First-principles data

Within GW (G0W0@PBE), YAlO3 (R32) is found to have a calculated smallest direct gap of 6.162 eV.
Within DFT (PBE), MgCd2Br6 (P-3m1) is found to have a formation energy of -0.94 eV/atom.
Within DFT (PBE), Zn3HgS4 (P3m1) ((0001) in-plane biaxial strain of -1.5%) (remark: without LO-TO splitting) is found to have an ω_max(Γ) of 327 cm-1.
Within DFT (PBE), Zn3Mn2Ba (Cmcm) is found to have a cell volume per atom of 20.6 Å³ per atom.
Within DFT (PBE), hexagonal WN (P-6m2) (uniaxial strain ∥ [11-20]: +1.5%, transverse dimensions constant) is found to have a lowest zone-centre optic mode frequency (negative when imaginary) of 430.0 cm-1.
Within GFN1-xTB (tight binding), Al2PAs (P3m1) is found to have an elastic constant C44 of 26.96 GPa, a ν_VRH of 0.292, a Vickers hardness (empirical model) of 4.976 GPa, a longitudinal acoustic velocity (polycrystalline average) of 6.025 km/s, a transverse sound velocity v_t of the polycrystalline aggregate of 3.264 km/s and an elastic Debye temperature θ_D of 390.2 K.
ScLaO3 (R-3c) (with the lattice vectors of LaLuO3) was studied in DFT (PBE), where its calculated smallest direct gap equals 3.806 eV. Experimentally, unstrained ScLaO3 (Pnma) has a band gap of 6.0 eV (onset of optical conductivity).
Within DFT (PBEsol), CoNi3 (Cmmm) (+2% biaxial strain in the (001) plane) is found to have a net magnetic moment μ of 0.92 Bohr magnetons per atom. In the lab, unstrained Co0.25Ni0.75 (alloy, Fm-3m) shows a saturation moment per atom of 0.89 μB.
Within PBE+D4, B1 SiC is found to have a DOS within ~0.2 eV of E_F of 0.130 states/eV per atom and an energy relative to the Cm phase of -172.2 meV atom⁻¹.
FeNaP3O9 (P-6c2) was studied in PBE+U, where its unit-cell parameter a equals 6.600 Å and its cell parameter along the c axis equals 9.773 Å.
Within rVV10, ZrTe2 (Pa-3) is found to have a G_VRH of 22.31 GPa, a VRH-averaged elastic modulus E of 59.84 GPa, an E − E_1T of 265.7 meV atom⁻¹, a ν_VRH of 0.341, a longitudinal acoustic velocity (polycrystalline average) of 3.882 km/s and a transverse sound velocity v_t of the polycrystalline aggregate of 1.907 km/s.
Within DFT (PBE), NiCaSi2O6 clinopyroxene is found to have a unit-cell parameter a of 9.884 Å, a b of 8.991 Å, a cell parameter along the c axis of 5.296 Å, a crystal density of 3.690 g/cm³, a mean nearest-neighbour (NN) spacing of 1.745 Å and a conventional unit cell angle β of 106.3 deg. Measurements on it find a = 9.734, b = 8.891, c = 5.228 Å (single crystal, single-crystal X-ray diffraction, on the paper's own axes).
Within PBE+U, SbVO3F (P21/c) is found to have a largest local spin magnetic moment μ_spin of 1.070 Bohr magnetons.
Ni was studied in DFT-LDA, where its incompressibility equals 253 GPa. In experiments on Ni (Fm-3m), the bulk modulus is 180 GPa (fcc).
ScAlN2 (P-6m2) was studied in DFT-LDA, where its average electron effective mass equals 0.51 mₑ.
Within rev-vdW-DF2, CdI2-type PtSe2 is found to have a cell volume per atom of 21.1 Å³ per atom. In the lab, it shows a volume of 20.18 Å³/atom (diffraction).
RbNbO3 (Amm2) (on the lattice of KNbO3) was studied in GW (G0W0@PBE), where its calculated smallest direct gap equals 3.816 eV.
Within DFT (PBEsol), ZnAg3 (R-3m) is found to have an elastic constant C13 of 76.83 GPa, an elastic constant C33 of 197.3 GPa, an elastic constant C44 of 31.44 GPa, a ν_VRH of 0.364, a longitudinal acoustic velocity (polycrystalline average) of 4.013 km/s and a transverse sound velocity v_t of the polycrystalline aggregate of 1.854 km/s.
Within GW (G0W0@PBE), CuGaSSe (Pmm2) is found to have a calculated energy gap of 0.44 eV. Measurements on CuGaSSe (I-42d) find an optical gap of 1.92 eV (temperature not clearly stated, probably 77 K, absorption).
Within PBE+U, Cu2MnF4 (P4122) is found to have a formation energy of -1.89 eV/atom.
Within GLLB-SC, K2NiF4-type SnSr2O4 (I4/mmm) (biaxially strained by +2% in the (001) plane, cell otherwise fixed) is found to have a calculated smallest direct gap of 5.459 eV. Experiment gives unstrained SnSr2O4 (Cmce) an optical gap of 4.6 eV (roughly, at an unstated temperature, by optical absorption).
VCdAuF6 (P-31c) was studied in r2SCAN meta-GGA, where its net magnetic moment μ equals 0.22 Bohr magnetons per atom.
Ga4In2As5Sb (P3m1) (uniaxially strained by +1% along [11-20]) was studied in r2SCAN meta-GGA, where its unit-cell parameter a equals 4.163 Å, its cell parameter along the c axis equals 20.51 Å, its crystal density equals 5.386 g/cm³, its mean nearest-neighbour (NN) spacing equals 2.522 Å, its shortest bond length from In to its first coordination sphere equals 2.598 Å and its longest In–X distance (X = first-shell neighbor) equals 2.722 Å.
Within WC, MnCo2NiAl4 (Pmmm) (P4/mmm order) (remark: doubtful: it includes the strain energy of another functional's geometry) is found to have a ΔE relative to the Pmmm configuration of 9.307 meV atom⁻¹.